Calculated properties

Ge3Si [P3m1], +0.75% biaxial strain in the (0001) plane
functional: GFN1-xTB (tight binding)
remark: doubtful: the gap is so narrow that the bands may be crossed or inverted
calculated Eg: 0.09 eV

CsTlCl3 (cesium thallium trichloride) [Fm-3m, cubic], (001) plane strained biaxially by -1%
functional: PBE0@PBE
calculated Eg: 2.20 eV
lab value: unstrained CsTlCl3 (perovskite): optical gap = 2.5 eV (approximate value)

Al1 Ga1 In2 Sb4 [Cm, monoclinic]
functional: HSE06
calculated Eg: 0.50 eV

MgGeN2 [P3m1]
functional: HSE06
calculated Eg: 1.45 eV
lab value: MgGeN2 (Pna21): band gap = 4.28 eV (film, optical transmittance)